With r²SCAN+U, we obtain for MnZnSi2O6 (C2/c, #15) a volume of 12 Å³/atom. Calculations on sinoite (disilicon dinitride oxide) with optB86b-vdW yield a volume of 12 Å³/atom. As measured, Si2ON2 (Cmc21) has a volume of 11.70 Å³/atom (diffraction). With r2SCAN, we obtain for Cd3Ti4 (I4/mmm, #139) a volume of 18 Å³/atom. With r2SCAN, we obtain for BaAg2Au4 (I4/mmm) a volume of 21 Å³/atom. With r2SCAN, we obtain for Ir2V (I4_1/amd, #141) a volume of 14 Å³/atom. With r²SCAN+U, we obtain for GeV3O9 (P4/ncc, #130) a volume of 14 Å³/atom. Calculations on HgAg2SiSe4 (I-42m, #121) with HSE06 yield a volume of 26 Å³/atom. Calculations on YCo3B2 (P6/mmm) with r2SCAN yield a volume of 11 Å³/atom. Experiment gives it a volume of 11.18 Å³/atom (diffraction). With r²SCAN+rVV10, we obtain for Ga2AgAsSe2 (I-4m2, #119) a volume of 24 Å³/atom. With r2SCAN, we obtain for Na4TeO5 (P-1, #2) a volume of 12 Å³/atom. Measurements on it find a volume of 11.88 Å³/atom (diffraction). With r²SCAN+U, we obtain for manganese orthogermanate (Fd-3m, #227) a volume of 11 Å³/atom. Calculations on RhFeLaGe2 (I-4m2, #119) with r2SCAN yield a volume of 19 Å³/atom. Calculations on sodium chloride with HSE06 yield a volume of 23 Å³/atom. Experiment gives NaCl (Fm-3m) a volume of 22.43 Å³/atom (298 K, diffraction). Calculations on Ti2Cr3Si (P63/mmc) with r2SCAN yield a volume of 13 Å³/atom. Calculations on Pt3Bi2Se2 (I213) with PBEsol yield a volume of 22 Å³/atom. With r2SCAN, we obtain for platinum(II) sulfide (P4_2/m, #84) a volume of 17 Å³/atom. Experiment gives PtS (P42/mmc) a volume of 18.36 Å³/atom (diffraction). Calculations on Pd3Zn10 (Cm) with r2SCAN yield a volume of 14 Å³/atom. Calculations on MoCaO3 (Pnma, #62) with r²SCAN+U+rVV10 yield a volume of 12 Å³/atom. Experimentally, it has a volume of 11.84 Å³/atom (diffraction). Calculations on rhombohedral perovskite lanthanum gallate with HSE06 yield a volume of 12 Å³/atom. When it is measured, the volume is 11.91 Å³/atom (diffraction). Calculations on PdK2P2 (Cmcm, #63) with HSE06 yield a volume of 27 Å³/atom. Experiment gives PdK2P2 (Cmcm) a volume of 26.05 Å³/atom (diffraction). Calculations on Mn6Fe7 (I4/mmm) with r2SCAN yield a volume of 13 Å³/atom. Calculations on Ta2O9Te2 (P2_1/c, #14) with r²SCAN+rVV10 yield a volume of 15 Å³/atom. Experimentally, it has a volume of 14.55 Å³/atom (diffraction). With HSE06, we obtain for SnCdAg2Te3S (Cm, #8) a volume of 31 Å³/atom. With r2SCAN, we obtain for TiFe6Al6 (Immm) a volume of 13 Å³/atom. With r2SCAN, we obtain for AlMg2AgSe4 (I-42m, #121) a volume of 25 Å³/atom. With r²SCAN+rVV10, we obtain for TeBrO3F5 (P21/c) a volume of 14 Å³/atom. Calculations on Be2BO3F (R-3c, #167) with r2SCAN yield a volume of 10 Å³/atom. Experimentally, it has a volume of 10.16 Å³/atom (153 K, diffraction). With r2SCAN, we obtain for Ta5Ge3B (P6_3/mcm, #193) a volume of 15 Å³/atom. Calculations on Zr3Hf6N (Cmc2_1, #36) with r2SCAN yield a volume of 21 Å³/atom. Calculations on Cr2Nb4Si5 (Ibam, #72) with PBEsol yield a volume of 14 Å³/atom. With HSE06, we obtain for ZnCr3S6O24 (R3, #146) a volume of 13 Å³/atom. Calculations on RuScSi (Pnma, #62) with r2SCAN yield a volume of 16 Å³/atom.